inverse perovskite Ti3AlN | r²SCAN | lattice constant a: 4.117 Å | volumetric mass density: 4.394 g/cm³ | mean nearest-neighbour (NN) spacing: 2.229 Å | distance from nitrogen to the closest atom in its first coordination shell: 2.058 Å | maximum first-shell N–neighbour separation r_max: 2.058 Å; vs experiment: a = 4.112 Å (powder)
MgPb4SSe4 [I4/m] | HSE | lattice constant a: 9.453 Å | c-axis length: 6.091 Å | volumetric mass density: 7.329 g/cm³ | mean nearest-neighbour (NN) spacing: 2.820 Å | distance from lead to the closest atom in its first coordination shell: 2.901 Å | maximum first-shell Pb–neighbour separation r_max: 3.254 Å
Ti5Co4Pt [P4/mmm] | r²SCAN | lattice constant a: 2.973 Å | c-axis length: 15.62 Å | volumetric mass density: 8.063 g/cm³ | mean nearest-neighbour (NN) spacing: 2.600 Å
Ca2Sr2SiGe [P-4m2, No. 115], under 4.5 GPa pressure | HSE | lattice constant a: 5.068 Å | c-axis length: 7.158 Å | volumetric mass density: 3.217 g/cm³ | mean nearest-neighbour (NN) spacing: 3.100 Å | distance from calcium to the closest atom in its first coordination shell: 3.098 Å | maximum first-shell Ca–neighbour separation r_max: 3.106 Å
Cd2SiGeO6 [R3, No. 146] | HSE | lattice constant a: 5.001 Å | c-axis length: 15.05 Å | volumetric mass density: 6.441 g/cm³ | mean nearest-neighbour (NN) spacing: 1.890 Å
iridium(IV) fluoride (IrF4) [Fdd2, No. 43], -0.5% equibiaxial strain in (100) | r²SCAN | lattice constant a: 9.293 Å | cell length b: 9.684 Å | c-axis length: 5.638 Å | volumetric mass density: 7.023 g/cm³ | mean nearest-neighbour (NN) spacing: 1.926 Å | distance from iridium to the closest atom in its first coordination shell: 1.873 Å; vs experiment: IrF4 (Fdd2): a = 9.64 Å (296 K, X-ray powder diffraction, on the paper's own axes)
Na3NpO4 [Fmmm, No. 69] | GGA-PBEsol | lattice constant a: 6.606 Å | cell length b: 9.627 Å | c-axis length: 13.20 Å | volumetric mass density: 5.854 g/cm³ | mean nearest-neighbour (NN) spacing: 2.201 Å; vs experiment: a = 6.673, b = 9.629, c = 13.353 Å (298 K, diffraction, on the paper's own axes)
Y2Al3Si2 [C2/m, No. 12], -2.4% equibiaxial strain in (100) | r²SCAN | lattice constant a: 10.26 Å | cell length b: 3.944 Å | c-axis length: 6.454 Å | volumetric mass density: 4.073 g/cm³ | mean nearest-neighbour (NN) spacing: 2.614 Å | distance from silicon to the closest atom in its first coordination shell: 2.367 Å; vs experiment: Y2Al3Si2 (C2/m): a = 10.22, b = 4.035, c = 6.617 Å (X-ray diffraction, on the paper's own axes)
Cd3Zn3S2Te4 [P3m1] | GGA-PBEsol | lattice constant a: 4.267 Å | c-axis length: 21.22 Å | volumetric mass density: 5.499 g/cm³ | mean nearest-neighbour (NN) spacing: 2.563 Å
C6H2B2Cl2S4 [P-1, No. 2], under 2 GPa pressure | HSE06+D3 | lattice constant a: 3.802 Å | cell length b: 6.864 Å | c-axis length: 9.779 Å | volumetric mass density: 1.976 g/cm³ | mean nearest-neighbour (NN) spacing: 1.484 Å | mean S-site bond distance (CN = 2): 1.756 Å
D019 Ti3Sn [P63/mmc], +1.5% uniaxial strain along [0001] | r²SCAN | lattice constant a: 5.871 Å | c-axis length: 4.824 Å | volumetric mass density: 6.050 g/cm³ | mean nearest-neighbour (NN) spacing: 2.914 Å | distance from titanium to the closest atom in its first coordination shell: 2.907 Å | maximum first-shell Ti–neighbour separation r_max: 2.964 Å; vs experiment: unstrained Ti3Sn (D0_19, P63/mmc): a = 5.92, c = 4.76 Å; unstrained Ti3Sn (P63/mmc): density 6 g/cm³
Rb2VBr5 [I4mm, No. 107], ε_[001] = -0.8%, uniaxial | r²SCAN | lattice constant a: 7.884 Å | c-axis length: 9.398 Å | volumetric mass density: 3.532 g/cm³ | mean nearest-neighbour (NN) spacing: 2.755 Å | distance from vanadium to the closest atom in its first coordination shell: 2.345 Å | maximum first-shell V–neighbour separation r_max: 2.519 Å
Zr2WSi2 [P4/mbm, No. 127], +0.8% equibiaxial strain in (001) | r²SCAN | lattice constant a: 6.751 Å | c-axis length: 3.770 Å | volumetric mass density: 8.165 g/cm³ | mean nearest-neighbour (NN) spacing: 2.574 Å | distance from silicon to the closest atom in its first coordination shell: 2.439 Å | maximum first-shell Si–neighbour separation r_max: 2.797 Å
Fe14AlSn [Cmmm, No. 65], -1% equibiaxial strain in (010) | GGA-PBEsol | lattice constant a: 5.759 Å | cell length b: 8.039 Å | c-axis length: 7.890 Å | volumetric mass density: 8.433 g/cm³ | mean nearest-neighbour (NN) spacing: 2.408 Å | distance from aluminum to the closest atom in its first coordination shell: 2.472 Å
Cr3CP [Cmcm, No. 63], spin-polarized, FM | GGA-PBEsol | lattice constant a: 2.860 Å | cell length b: 9.820 Å | c-axis length: 7.245 Å | volumetric mass density: 6.495 g/cm³ | mean nearest-neighbour (NN) spacing: 1.999 Å; vs experiment: Cr3CP (Cmcm): a = 3.051, b = 9.702, c = 7.295 Å (on the paper's own axes)
NbVRu3Si2 [R3m, No. 160] | r²SCAN | lattice constant a: 4.158 Å | c-axis length: 20.43 Å | volumetric mass density: 8.193 g/cm³ | mean nearest-neighbour (NN) spacing: 2.519 Å | distance from vanadium to the closest atom in its first coordination shell: 2.491 Å | maximum first-shell V–neighbour separation r_max: 3.068 Å
Sr2Pd2SiGe5 [Amm2] | r²SCAN | lattice constant a: 6.320 Å | cell length b: 6.338 Å | c-axis length: 10.13 Å | volumetric mass density: 6.379 g/cm³ | mean nearest-neighbour (NN) spacing: 2.654 Å
Pt3Ni [P63/mmc], at 8 GPa | GGA-PBEsol | lattice constant a: 5.324 Å | c-axis length: 4.446 Å | volumetric mass density: 19.59 g/cm³ | mean nearest-neighbour (NN) spacing: 2.642 Å | mean Pt-site bond distance (CN = 12): 2.684 Å
CsRbIrCl4Br2 [I-4m2, No. 119] | r²SCAN | lattice constant a: 7.443 Å | c-axis length: 9.815 Å | volumetric mass density: 4.350 g/cm³ | mean nearest-neighbour (NN) spacing: 2.653 Å | distance from bromine to the closest atom in its first coordination shell: 2.469 Å | maximum first-shell Br–neighbour separation r_max: 2.469 Å
Cu4ZnAl [C2/m] | GGA-PBEsol | lattice constant a: 8.277 Å | cell length b: 3.478 Å | c-axis length: 5.331 Å | volumetric mass density: 7.923 g/cm³ | mean nearest-neighbour (NN) spacing: 2.544 Å | angle between the a and c axes of the conventional cell: 108.8 deg
Mn3Co4Ga [P4/mmm, No. 123] | r²SCAN | lattice constant a: 4.004 Å | c-axis length: 5.711 Å | volumetric mass density: 8.528 g/cm³ | mean nearest-neighbour (NN) spacing: 2.448 Å
Sc5MnPd4 [P4/mmm, No. 123], treated as non-magnetic | GGA-PBEsol | lattice constant a: 3.209 Å | c-axis length: 16.41 Å | volumetric mass density: 6.930 g/cm³ | mean nearest-neighbour (NN) spacing: 2.773 Å
Cd3Mg3Se2Te4 [Cm] | GGA-PBEsol | lattice constant a: 16.54 Å | cell length b: 4.484 Å | c-axis length: 10.63 Å | volumetric mass density: 4.719 g/cm³ | mean nearest-neighbour (NN) spacing: 2.678 Å | angle between the a and c axes of the conventional cell: 105.6 deg
BeCu3S4 [P-43m, No. 215] | r²SCAN | lattice constant a: 5.091 Å | volumetric mass density: 4.126 g/cm³ | mean nearest-neighbour (NN) spacing: 2.147 Å
CoAuAgIn [I-4m2], at 1.5 GPa | GGA-PBEsol | lattice constant a: 4.525 Å | c-axis length: 6.199 Å | volumetric mass density: 12.52 g/cm³ | mean nearest-neighbour (NN) spacing: 2.742 Å | distance from indium to the closest atom in its first coordination shell: 2.742 Å | maximum first-shell In–neighbour separation r_max: 3.199 Å
TiPtS4 [P-3m1, No. 164] | r2SCAN+rVV10 | lattice constant a: 3.485 Å | c-axis length: 11.02 Å | volumetric mass density: 5.316 g/cm³ | mean nearest-neighbour (NN) spacing: 2.408 Å
RbSeO2F [P21/m, No. 11], -0.8% equibiaxial strain in (001) | HSE | lattice constant a: 4.621 Å | cell length b: 6.279 Å | c-axis length: 7.622 Å | volumetric mass density: 3.392 g/cm³ | mean nearest-neighbour (NN) spacing: 1.946 Å | distance from fluorine to the closest atom in its first coordination shell: 1.862 Å
PtNb2Se6 [C2/m, No. 12], -1.6% equibiaxial strain in (010) | r2SCAN+D3(BJ) | lattice constant a: 12.34 Å | cell length b: 3.399 Å | c-axis length: 10.26 Å | volumetric mass density: 7.374 g/cm³ | mean nearest-neighbour (NN) spacing: 2.518 Å | distance from selenium to the closest atom in its first coordination shell: 2.439 Å
PdFe5B2 [Immm, No. 71], treated as non-magnetic | GGA-PBEsol | lattice constant a: 2.649 Å | cell length b: 5.247 Å | c-axis length: 11.12 Å | volumetric mass density: 8.749 g/cm³ | mean nearest-neighbour (NN) spacing: 2.069 Å
Mg7S5Se2 [R-3m, No. 166], -0.8% equibiaxial strain in (0001) | HSE | lattice constant a: 3.693 Å | c-axis length: 64.12 Å | volumetric mass density: 3.212 g/cm³ | mean nearest-neighbour (NN) spacing: 2.612 Å | distance from selenium to the closest atom in its first coordination shell: 2.674 Å | maximum first-shell Se–neighbour separation r_max: 2.674 Å
Ba6IrO [P-31m, No. 162] | r²SCAN | lattice constant a: 7.760 Å | c-axis length: 7.417 Å | volumetric mass density: 4.431 g/cm³ | mean nearest-neighbour (NN) spacing: 2.840 Å
Pb3CdTe4 [R-3m, No. 166], -2.4% equibiaxial strain in (0001) | HSE | lattice constant a: 4.423 Å | c-axis length: 45.41 Å | volumetric mass density: 8.057 g/cm³ | mean nearest-neighbour (NN) spacing: 3.153 Å | distance from lead to the closest atom in its first coordination shell: 3.214 Å | maximum first-shell Pb–neighbour separation r_max: 3.238 Å